Computed values

[r2SCAN] monoclinic SrCl₂·2H₂O (C2/c): electronic permittivity by r2SCAN = 2.72
[VASP (PBE, rigid bands)] H|Si5|H at −0.7% strain with 8×10¹² holes per cm²: Stark shift of the gap = -49 meV
[r2SCAN+rVV10] triclinic Li₅Pb₂Cl₁₃ (P-1): volume = 22.7 Å³ per atom
[HSE06] orthorhombic K₅AlO₄ (I222): computed least direct gap = 3.38 eV
[r2SCAN] monoclinic Li₂ZnSnS₄ (Pc): computed band gap = 2.73 eV; vs measured: band gap 2.87 eV (powder, diffuse reflectance)
[r2SCAN] In3BrCl2 (Cm): computed band gap = 1.89 eV
[VASP (PBEsol with hybrid band edges)] MoTe₂:Sb (N_Sb = 10^18.5 cm⁻³, T_growth = 800 °C, anion share = 0.3) (remark: an upper limit): log10 of the compensating charge per cm³ = 12
[VASP (PBE)] isolated Pb atom in bulk Ag subjected to −0.8 GPa at 800 °C (remark: positive pressure is hydrostatic tension): solute-vacancy binding energy = 0.307 eV, exchange barrier = 0.301 eV, solute's relaxation volume = 10.4 Å³, log10 of the solute's D in cm²/s = -7.931